Simulation summary

With r²SCAN, we obtain for Ti2CrB6 in P6/mmm, #191 a shear modulus μ of 244 GPa and an elastic modulus of 552 GPa. With r²SCAN, we obtain for YTi7Nb8C16 in P-1 (remark: metallic, and in good metals electrons carry most of the heat) a Debye-averaged speed of sound of 6.17 km s⁻¹, a maximum speed of sound in any direction of 9.46 km s⁻¹, a minimum sound velocity over all directions of 5.37 km s⁻¹, a characteristic acoustic impedance of the polycrystalline material of 58.7 MRayl and a Cahill minimum thermal conductivity κ_min at 300 K of 1.56 W m-1 K-1. With r2SCAN+rVV10, we obtain for PbTeSe3 in P21/c, #14 a crystal density of 6.34 g cm⁻³, a decomposition energy (negative if stable) of 53 meV/atom and a cohesive energy of 2.97 eV/atom. With G0W0 from r2SCAN, with the vacuum from r2SCAN, we obtain for the (10-14) facet of KDyTe2 in R-3m, #166 (remark: 4f levels left out) an ionization energy (G0W0) of 5.63 eV and an EA (G0W0) of 2.91 eV. With r²SCAN, we obtain for the (100) facet of cubic TaN a surface energy σ of 1.2 J m⁻². With r2SCAN+rVV10, we obtain for the (100) facet of SrAl4 in I4/mmm, #139 a surface energy σ of 1.0 J m⁻². Calculations on the (301) facet of Al7Ti8SbN16 in P-1, #2 with r²SCAN yield a work function Φ of 2.7 eV. With G0W0 from r2SCAN (with r2SCAN's spin-orbit coupling added), we obtain for Ca2PdO3 in Immm a calculated min. direct gap (G0W0, incl. SOC) of 2.58 eV and a calculated ΔE_g (direct minus fundamental, SOC-corrected G0W0) of 0.57 eV. With r²SCAN, we obtain for the (010) facet of Mg2HgTe3 in Cc, #9 a DFT-r2SCAN H2O adsorption energy of -1.06 eV. With r²SCAN, we obtain for LaMo2SbO9 in C2/c, #15 a bulk modulus B_0 of 42 GPa. Calculations on Na3AuGe4 in Pmmn with r²SCAN yield a crystal density of 4.79 g cm⁻³, a decomposition energy (negative if stable) of 17 meV/atom and a cohesive energy of 2.99 eV/atom. With an optimally tuned hybrid with spin-orbit coupling, we obtain for Ga2SiTe in I-42d, #122 a calculated E_g of 1.3 eV. Calculations on Ag2CdSiS4 in Pmn21, #31 with r2SCAN+rVV10 yield a total magnetic moment per atom of 0.0 μB per atom. Calculations on Be on Al's site in Y4Al2O9 in P21/c with the study of a defect (r2SCAN, along one configuration coordinate) yield a full width at half maximum of the defect emission at 300 K of 0.86 eV and a Huang-Rhys factor of the defect of 27.2. Calculations on the (211) surface of ZrAsS in P4/nmm with r2SCAN+rVV10 yield a work function Φ of 4.8 eV. With r²SCAN, we obtain for the (111) facet of Mn11Pd21 in P4/mmm, #123 a surface energy σ of 1.5 J m⁻². Calculations on RaGaAlSe4 in P4/nbm with HSE06 yield a calculated E_g of 3.0 eV. With band alignment (HSE06, as a correction to r2SCAN+rVV10), we obtain for the (110) facet of Zn3BeSe4 in P-43m, #215 a limiting carrier injection barrier from rutile TiO2 (HSE06) of -2.00 eV, a VBO relative to rutile TiO2 (HSE06, positive for a VBM below that of the rutile) of -2.00 eV and an electron barrier height Φ_e from rutile-phase TiO2 at the lowest-energy face calculated with HSE06 of 1.76 eV. With GW (G0W0 from r2SCAN), we obtain for R-Nb2O5 (start: r²SCAN) a calculated E_g of 4.1 eV. Measurements on Nb2O5 (phase not stated) find a band gap of 3.4 eV (approximate). Calculations on KGaTe2 in Fdd2, #43 with HSE06 yield a mean atomic volume of 37 Å3/atom. Calculations on MnFe2Sn3 in Cmmm, #65 with the study of a magnetic slab (r2SCAN) yield a bulk-to-surface increase in magnetic moment Δμ of the most strongly magnetic species of 0.34 μ_B. With r²SCAN, we obtain for Au5Al4 in Immm a mean atomic volume of 16 Å3/atom. With derived from a search for surface states (r2SCAN+rVV10), we obtain for ordered MgTe0.75S0.25 in P-43m, #215 a semi-local surface gap normalised to the bulk value, E_g,surf/E_g,bulk of 94 %. With G0W0 with spin-orbit coupling, we obtain for CsAg3Te2 in C2/m a calculated E_g of 1.1 eV. With r²SCAN, we obtain for a dilute Cu dopant in Hf3InN in Cmcm, #63 a Cu solution enthalpy of -0.06 eV, a Cu solution enthalpy at saturation of 0.47 eV, a Cu-induced volume change per dopant atom of -7.6 Å3 and an excess of the dissolution enthalpy at saturation over its element-referenced value of 0.54 eV. With r²SCAN, we obtain for the (101) facet of TaMoB3 in Cmcm, #63 a surface energy σ of 2.4 J m⁻². Calculations on substitutional P on the S site (PS) in Rb6HgS4 in P63mc, #186 with the study of a defect (r2SCAN+rVV10, against HSE06's band edges) yield a defect formation energy at mid-gap under the most favorable growth conditions of 1.61 eV. Calculations on the (20-21) facet of CaNi6Ge4 in P-6m2, #187 with the study of adsorption in HSE06+D4 (starting from r2SCAN's structures) yield a H adsorption energy (HSE06+D4) of -0.90 eV, an adsorption energy E_ads of CO calculated using HSE06 with the D4 dispersion correction of -2.16 eV and an E_ads(H) − E_ads(CO) (HSE06+D4) of 1.27 eV. Calculations on the (110) surface of Mn2Te3O8 in C2/c with r²SCAN yield a surface energy σ of 0.4 J m⁻². With r²SCAN, we obtain for CaHf(PO4)2 in C2/m, #12 a bulk modulus B_0 of 73 GPa. With HSE06, we obtain for RuMo2Te4 in P1, #1 a calculated E_g of 0.5 eV. With HSE06, we obtain for KSnAs in P63mc, #186 a calculated E_g of 0.8 eV. Experiment gives it a band gap of 0.65 eV (powder, diffuse reflectance).